Computed values

Q: What does HSE give for TiIrPtAu (Pmmm, No. 47) (at the lattice parameters of TiIrPtNi) (remark: without LO-TO splitting)?
A: The top zone-centre optical mode is 272 cm^-1.

Task: estimate the r²SCAN result for Ag₂HgBr₂I₂ (P1, No. 1) (remark: without LO-TO splitting).
Answer: top zone-centre optical mode 143 cm^-1

Q: What does GGA-PBEsol give for CsRbAl₂S₄ (C2, No. 5) (-3% strain along [010], no Poisson relaxation) (remark: without LO-TO splitting)?
A: The top zone-centre optical mode is 521 cm^-1.

Q: What does r²SCAN give for Cu₂ZrP₂ (P3̄m1, No. 164) (remark: without LO-TO splitting)?
A: The top zone-centre optical mode is 351 cm^-1.

Task: estimate the GGA-PBEsol result for CaAuZn₂Sn (I4mm, No. 107) (remark: without LO-TO splitting).
Answer: top zone-centre optical mode 176 cm^-1

Q: What does SevenNet-l3i5 (machine-learned potential) give for MgSn₂S₂Se (Immm, No. 71) (at the lattice parameters of MgPb₂S₂Se) (remark: without LO-TO splitting)?
A: The top zone-centre optical mode is 182 cm^-1.

Q: What does HSE06+D3 give for HHgCl3 (P-1) (at 1.5 GPa) (remark: without LO-TO splitting)?
A: The top zone-centre optical mode is 2725 cm^-1.

Task: estimate the GGA-PBEsol result for LaYPt₂B₂N₂ (P4mm, No. 99) (remark: without LO-TO splitting).
Answer: top zone-centre optical mode 1107 cm^-1

Q: What does HSE06+D3 give for HfSe2Br2 (C2/m) (remark: without LO-TO splitting)?
A: The top zone-centre optical mode is 329 cm^-1.

Task: estimate the r²SCAN result for Rb₂ThPbSeS₃ (Pm, No. 6) (at the lattice parameters of K₂ThPbSeS₃) (remark: without LO-TO splitting).
Answer: top zone-centre optical mode 281 cm^-1

Q: What does r²SCAN give for MgZn₃SeTe₃ (Pmm2, No. 25) (remark: without LO-TO splitting)?
A: The top zone-centre optical mode is 278 cm^-1.

Task: estimate the r²SCAN result for TeO₂ (Fdd2, No. 43) (remark: doubtful: it relaxed to a cell whose proportions differ from the given one's by over 8%; without LO-TO splitting).
Answer: top zone-centre optical mode 762 cm^-1
As measured, TeO2 (alpha-TeO2 tetragonal, P41212) has a highest zone-centre phonon of 784 cm⁻¹ (single crystal, polarized Raman).